First-principles data

We ran r2SCAN+D3(BJ) on ordered In0.5Ga0.5As (P3m1) and found that its volume is 25.2 Å³/atom.

Measurements on BaZrO3 (Pm-3m) at ambient pressure find a volume of 14.73 Å³/atom (diffraction). We ran PET-OMat-S (machine-learned potential) on cubic BaZrO3 (Pm-3m) (under 4.5 GPa) and found that its volume is 14.8 Å³/atom.

We ran EAM (force field) on CoAuCu (P3m1) (under 10 GPa) and found that its volume is 12.8 Å³/atom.

When Zr2Ga6C (Fm-3m) is calculated with PBEsol, the volume is 16.0 Å³/atom.

When TiMo2N3 (P-3m1) is calculated with PBE, the volume is 9.9 Å³/atom.

Measurements on Ge (Fd-3m) find a volume of 22.63 Å³/atom (298 K, diffraction). When beta-tin Ge (I41/amd) is calculated with PET-OMat-S (machine-learned potential), the volume is 19.3 Å³/atom.

When B20 CoGe (P213) (at 8 GPa) is calculated with WC, the volume is 11.6 Å³/atom.

We ran PBE on Ga2Al4AsPSb4 (P3m1) and found that its volume is 27.4 Å³/atom.

We ran PBEsol on Fe5Co2Pt2Mn (P4/mmm) and found that its volume is 11.8 Å³/atom.

We ran GFN1-xTB (tight binding) on Al2Ga2NP3 (R3m) (under 6 GPa) and found that its volume is 18.5 Å³/atom.

We ran LDA on Br2Cl3F3 (Cm) (remark: doubtful: it relaxed to a cell whose proportions differ from the given one's by over 8%) and found that its volume is 19.6 Å³/atom.

Measurements on Pt (Fm-3m) find a volume of 15.08 Å³/atom (diffraction). We ran PBE on Pt and found that its volume is 15.6 Å³/atom.

We ran PET-OMat-S (machine-learned potential) on YSn2Pb (P4/mmm) and found that its volume is 27.3 Å³/atom.

Experimentally, KSnS2 (R-3m) has a volume of 24.89 Å³/atom (diffraction). When KSnS2 (R-3m) is calculated with PBE, the volume is 26.6 Å³/atom.

We ran PET-OMat-S (machine-learned potential) on ordered Hf0.5Ti0.5TaNbC3 (P3m1) and found that its volume is 11.3 Å³/atom.

We ran PET-OMAD-S (machine-learned potential) on HfMoCN (P3m1) and found that its volume is 11.0 Å³/atom.

When LiCa3MgB3N6 (R-3m) (+1.2% biaxial strain in the (0001) plane) is calculated with SevenNet-l3i5+D3(BJ) (machine-learned potential), the volume is 11.8 Å³/atom.

When CTe3Se (Cm) is calculated with rev-vdW-DF2, the volume is 25.6 Å³/atom.

We ran PET-MAD-S 1.6 (machine-learned potential) on PdSnSb2 (R3m) and found that its volume is 30.4 Å³/atom.

When W2CoAl5 (P4/mmm) (+1% [100] uniaxial strain) is calculated with EAM (force field), the volume is 16.1 Å³/atom.

We ran PBE+U on Rb2AgFeF6 (I4/mmm) and found that its volume is 17.1 Å³/atom.

Experimentally, LuTaO4 (P2/c) has a volume of 11.92 Å³/atom (diffraction). We ran MACE-MPA-0 (machine-learned potential) on LuTaO4 (P1) and found that its volume is 12.8 Å³/atom.

We ran PET-MAD-S 1.6 (machine-learned potential) on ZnRuP2 (R3m) and found that its volume is 18.7 Å³/atom.

We ran PBE on V2SiC (P4/mmm) and found that its volume is 11.8 Å³/atom.

When 4H-GeC is calculated with SCAN, the volume is 12.0 Å³/atom.

When Ti6Co3Al7 (Pmm2) (under 15 GPa) is calculated with EAM (force field), the volume is 14.3 Å³/atom.

We ran r2SCAN on HfWO4 (P21) (+3.6% uniaxial strain along [100]) and found that its volume is 11.0 Å³/atom.

We ran r2SCAN on CuScSiO4 (I212121) (under 3 GPa) and found that its volume is 11.2 Å³/atom.

Experiment gives unstrained Ru2Si3 (P-4c2) a volume of 13.47 Å³/atom (diffraction). We ran PBEsol on tetragonal Ru2Si3 (+0.75% (001) biaxial strain) and found that its volume is 13.7 Å³/atom.

When Mg5S4Se (R3m) is calculated with PBEsol, the volume is 23.2 Å³/atom.

When CdZnGeO4 (Imma) (+1% (010) biaxial strain) is calculated with PBEsol, the volume is 11.7 Å³/atom.

When Mg5Ag (R32) is calculated with PW91, the volume is 21.0 Å³/atom.